{"compound": "CrBa3S5", "space_group": "#193", "method": "GGA-PBE", "D_calc [g/cm³]": 4.60, "energy above the convex hull of competing phases [meV atom⁻¹]": 87, "atomization energy per atom [eV per atom]": 4.35, "electronic density of states at the Fermi level N(E_F) [per eV per atom]": 0.07}
{"compound": "CoOsIr", "space_group": "P-3m1", "method": "GGA-PBEsol", "maximum local magnetic moment [μB]": 1.62, "μ_0M [T]": 0.01, "magnitude of the spin polarization at the Fermi level [%]": 6, "energy of the lowest non-ferromagnetic order relative to the ferromagnetic state [meV per magnetic atom]": -30}
{"compound": "GaCoLa", "space_group": "#129", "method": "r2SCAN meta-GGA", "average volume per atom [Å³/atom]": 22}
{"compound": "Na3ScB2O6", "space_group": "#2", "method": "the RPA on the volume (on PBEsol's orbitals)", "RPA equilibrium volume [Å³/atom]": 11.13, "measured": "Na3ScB2O6 (P21/c): volume = 11.13 Å³/atom (153 K, diffraction)"}
{"compound": "BeCu2", "space_group": "#91", "system": "treated as non-magnetic", "method": "r2SCAN meta-GGA", "formation energy per atom [eV per atom]": 0.0}
{"compound": "KOH·2H2O", "space_group": "P4/nmm", "method": "r2SCAN+rVV10", "D_calc [g/cm³]": 1.98, "atomization energy per atom [eV per atom]": 3.60}
{"compound": "perovskite ZrCaS3", "method": "r2SCAN meta-GGA", "shear modulus of elasticity [GPa]": 41, "modulus of elasticity in tension [GPa]": 104}
{"compound": "FeCoBa2O6", "space_group": "#12", "method": "r2SCAN+U", "average volume per atom [Å³/atom]": 14}